* Fe3In2 in R-3m: DFT-PBEsol density of states within about 0.2 eV of the Fermi level 0.862 states/eV per atom, spin polarisation near the Fermi level -48.16 %, largest spin moment on one atom 2.032 μB
* Cu2 Li2 Mo1 S4 in I-42m, no. 121: PET-OMat-S (machine-learned potential) bulk modulus 48 GPa
* ordered Sn0.125Ge0.125Si0.75 in P-42m, no. 111, external pressure of 3 GPa: PBE0 calculated smallest direct gap 1.363 eV
* Fe1 Mn1 O6 Sr2 in Fm-3m, no. 225: PET-OMat-S (machine-learned potential) volume 11.9 Å³/atom
* Co3 Fe2 Pt3 in P4mm, no. 99: DFT-PBE density of states within about 0.2 eV of the Fermi level 0.774 states/eV per atom, spin polarisation near the Fermi level -44.75 %, largest spin moment on one atom 2.932 μB
* Ga1 In1 S1 Se1, 2D slab, in-plane uniaxial ε = +4.8%, ⊥ shortest lattice translation, other dimensions kept constant: DFT-r2SCAN (remark: doubtful) electron affinity 4.86 eV
* Bi1 Sb3 Te6 in Cm, no. 8, (100) biaxial strain, ε = +2.4%: DFT (LDA) calculated band gap 0.00 eV [measured: unstrained Bi1 Sb3 Te6 (alloy, R-3m): band gap = 0.17 eV (FTIR absorption edge)]
* Bi2 Ga1 In1 S6 in P-6m2, no. 187, uniaxial [0001] strain of +3%, laterally clamped: DFT-PBEsol mean distance to the nearest neighbour 2.575 Å, shortest distance from In to its first shell of neighbours 2.454 Å, longest distance from In to its first shell of neighbours 2.680 Å
* C1 Ge1 Si2 in P3m1, no. 156, (0001) biaxial strain, ε = -1.5%: DFT-PBEsol density of states within about 0.4 eV of the Fermi level 0.217 states/eV per atom
* Si4C3Ge in P3m1: rev-vdW-DF2 lattice constant a 3.046 Å, lattice constant c 13.33 Å, density 3.427 g/cm³, mean distance to the nearest neighbour 1.957 Å
* Ti3VSi8 in C222: DFT-PBEsol volume 13.4 Å³/atom
* Al1 Ga3 N2 Sb2 in Cm, no. 8, external pressure of 4.5 GPa: DFT-PBE density of states within about 0.2 eV of the Fermi level 0.210 states/eV per atom
* Fe2 Ni1 Pt1 in Pmmm, no. 47, (010) biaxial strain, ε = -1.6%: MACE-MPA-0 (machine-learned potential) energy relative to the unstrained cell 4.358 meV/atom, mean in-plane stress, positive in tension -3.507 GPa
* Ge1 Mg2 O6 Si1 in Cc, no. 9, +3.6% axial strain in the [010] direction: PBE+D3 calculated band gap 3.69 eV
* Co4 In2 La3 Sn2 in Immm, no. 71: DFT-PBE formation energy -0.22 eV/atom
* Te2 W1, 2D slab, in-plane uniaxial ε = +1.6%, ⊥ shortest lattice translation: DFT-PBEsol ionization potential 4.79 eV
* ordered InP0.5As0.5 in Pmn2_1, no. 31: PET-OMat-S+D3(BJ) (machine-learned potential) bulk modulus 59 GPa
* S2 Se2 Sn1 Zr1 in C2, no. 5, uniaxial [010] strain of +3%, laterally clamped: PBE0@PBE calculated band gap 2.70 eV
* Ge1 Ni2 Pt2 Si3 in Pm, no. 6, (010) biaxial strain, ε = -2.4%: DFT-PBE density of states within about 0.2 eV of the Fermi level 0.258 states/eV per atom
* Co2 Dy2 Pb1 in P4/mbm, no. 127: DFT-PBE lattice constant a 7.378 Å, lattice constant c 3.772 Å
* ordered K0.8Na0.2Cl in R-3m, no. 166: DFT-PBE lattice constant a 4.406 Å, lattice constant c 54.30 Å, density 1.946 g/cm³, mean distance to the nearest neighbour 3.105 Å, shortest distance from K to its first shell of neighbours 3.163 Å, longest distance from K to its first shell of neighbours 3.164 Å
* Cl1 O3 Rb1 in R3m, no. 160, +1.6% axial strain in the [1-100] direction: DFT-PBE (remark: without LO-TO splitting) highest zone-center phonon 876 cm-1
* ordered WS0.5Se1.5 in P3m1, no. 156, uniaxial [1-100] strain of -1.5%, laterally clamped: DFT-r2SCAN hole mass (harmonic mean over directions) 0.763 m_e
* ordered Sn0.4Si0.1Ge0.5 in Imm2, no. 44, (001) biaxial strain, ε = -1.5%: DFT (LDA) density of states within about 0.2 eV of the Fermi level 0.055 states/eV per atom, energy relative to the unstrained cell 3.996 meV/atom, mean in-plane stress, positive in tension -1.677 GPa
* In4BSb5 in Cm: DFT (LDA) volume 30.2 Å³/atom
* Cd1 Mg2 Se4 Zn1 in Pm, no. 6: MACE-MPA-0 (machine-learned potential) formation energy -0.96 eV/atom
* Hg1 I4 Pb1 in P3m1, no. 156: PBE+D3(BJ) density 6.531 g/cm³, mean distance to the nearest neighbour 3.140 Å, lattice constant a 4.404 Å, lattice constant c 13.86 Å, mean distance from the Hg site to its 6 nearest neighbours 3.061 Å
* cubic perovskite RbMgF3: PET-MAD-S 1.6 (machine-learned potential) volume 13.3 Å³/atom
* Na2Hf3Cl8 in R3m, +1.5% biaxial strain in the (11-20) plane: DFT-PBEsol volume 22.9 Å³/atom
* Tl2ClBr in P4/mmm: DFT-PBE electron effective mass 0.35 m_e
* Al1 Ga1 N4 Y2 in P3m1, no. 156: PBE0@PBE calculated band gap 3.21 eV
* Fe2 Mn1 Ni3 in P4/mmm, no. 123: DFT-PBE density of states within about 0.2 eV of the Fermi level 1.049 states/eV per atom, spin polarisation near the Fermi level 0.62 %, largest spin moment on one atom 2.667 μB